Simulation summary

compound & symmetry & system & theory & remark & result & observed \\
\hline
intermetallic Ru2Pt & Immm, No. 71 & (010)-oriented surface, 3.8 Å thick film & r2SCAN & - & WF 5.21 eV & - \\
GeSi3 & Cm, No. 8 & - & HSE06@PBE & - & calculated energy band gap 1.11 eV & - \\
aluminum tantalum nitride Al3Ta3N8 & R-3m, No. 166 & - & PBE & - & a-axis lattice constant 6.024 Å; unit cell dimension c 14.77 Å & - \\
B1 NZr & - & - & optB88-vdW & - & D(E) averaged from about 0.2 eV below to about 0.2 eV above E_F 0.335 states/eV per atom; average v_F 10.19 10⁵ m/s & - \\
AlGaInO6Sc & Cm, No. 8 & - & PBEsol & - & formation energy from the elements -2.48 eV/atom & - \\
HfTa2NbC4 & C2/m & neutral Hf vacancy, 32-atom cell, from the pure elements & PBEsol & - & formation energy E_f 5.74 eV & - \\
niobium sulfide NbS2 & P6_3/mmc, No. 194 & neutral vacant Nb site, S-rich environment, 24 atoms per supercell & optB86b-vdW & doubtful: it includes the strain energy of another functional's geometry & formation energy E_f 1.98 eV & - \\
AlAuC2N4 & C2/m, No. 12 & neutral Al self-interstitial, simulation box of 24 atoms & PBE & - & largest displacement magnitude among host-lattice atoms 0.845 Å & - \\
rucklidgeite (PbBi2Te4) & R-3m & - & rVV10 & - & hole eff. mass (directional harmonic avg.) 0.112 mₑ & - \\
SC16 AsGa & - & (001)-oriented surface, 3.5 Å thick film & LDA & doubtful: it includes the strain energy of another functional's geometry & surface energy γ 0.51 J m⁻² & AsGa (F-43m): surface energy = 0.87 J/m² ((110) face, fracture energy, fracture experiments) \\
CdMoO6Te & P-42_1m, No. 113 & free-standing 2D crystal, 2-layer & r2SCAN+D3(BJ)-ATM & - & conduction band minimum below the vacuum level 4.80 eV & - \\
calcium tantalum oxide CaTaO3 & Pm-3m, No. 221 & neutral vacant O site, 40-atom cell, chemical potentials of the pure elements & PBE & doubtful & formation energy E_f 4.67 eV & - \\
NbWS4 & Pm & sheet, 1 layer & rev-vdW-DF2 & - & formation energy from the elements -1.06 eV/atom & - \\
scandium gallium oxide ScGaO3 & C2/m, No. 12 & (100)-oriented surface, 12.7 Å thick film & PBE & - & calculated energy band gap 3.45 eV & - \\
monoclinic AlNbO4 & C2/m & - & PBE & - & mean atomic volume 12.0 Å³/atom & - \\
tantalum telluride TaTe4 & P4/mcc, No. 124 & (110)-oriented surface, 9.4 Å thick film & PBE & - & surface energy γ 0.13 J m⁻² & - \\
intermetallic PtCuAl4 & P4/mmm, No. 123 & (101)-oriented surface, 13.4 Å thick film & PBEsol & - & surface energy γ 1.35 J m⁻² & - \\
BaMoS4 & I41/a & (001) surface, 12.2 Å film & HSE06@PBE & - & valence band maximum below the vacuum level 6.36 eV & - \\
Mo & Im-3m, No. 229 & neutral N interstitial, simulation box of 32 atoms & PBEsol & - & largest displacement magnitude among host-lattice atoms 0.360 Å & - \\
intermetallic KBiPb & Imma, No. 74 & - & PET-OMat-S (machine-learned potential) & - & bulk modulus K 24 GPa & - \\
Nb2WMo2 & C2/m & (100) surface, 6.5 Å film & revPBE & - & D(E) averaged from about 0.2 eV below to about 0.2 eV above E_F 0.963 states/eV per atom & - \\
delta-MoN & P6_3mc, No. 186 & neutral vacant N site (site 2 of 2), N-rich environment, 32 atoms per supercell & PBE & - & formation energy E_f 1.70 eV & - \\
γ-Ni & - & (110)-oriented surface, 7.3 Å thick film & LDA & - & net magnetization 0.67 μB per atom & - \\
zirconium nickel phosphide Zr2NiP & P2_1/m, No. 11 & (010)-oriented surface, 5.5 Å thick film & LDA & - & WF 3.82 eV & - \\
hafnium cobalt nickel silicide HfCoNiSi2 & I-4m2, No. 119 & (100)-oriented surface, 5.5 Å thick film & PBEsol & - & surface energy γ 2.65 J m⁻² & - \\
CdI2-type I2Mg & P-3m1, No. 164 & free-standing 2D crystal, thickness 1 layer & r2SCAN+D3(BJ) & - & valence band maximum below the vacuum level 6.74 eV & - \\
orthorhombic GeS & Pnma & sheet, 4 layers & rSCAN & - & conduction band minimum below the vacuum level 3.63 eV & GeS (Pnma): electron affinity = 4.11 eV (photoemission ionisation energy minus band gap) \\
Bi2Sb2Se3Te3 & Pm, No. 6 & - & SevenNet-0 (machine-learned potential) & - & formation energy from the elements -0.27 eV/atom & - \\
Fe2Ni & C2/m & - & PBEsol & - & formation energy from the elements 0.03 eV/atom & - \\
Si2N2O & Cmc21 & - & PBE & - & formation energy from the elements -1.54 eV/atom & formation enthalpy = -888 kJ/mol (powder, 298.15 K, Knudsen-cell mass spectrometry) \\
Cd3HgSeTe3 & R3m, No. 160 & Cl incorporated on the Se sublattice, sublattice concentration 1/4 & LDA & doubtful & substitution energy E_sub -0.04 eV & - \\
InGaAsSb & R3m & - & PET-OMAD-S (machine-learned potential) & - & mean atomic volume 28.6 Å³/atom & - \\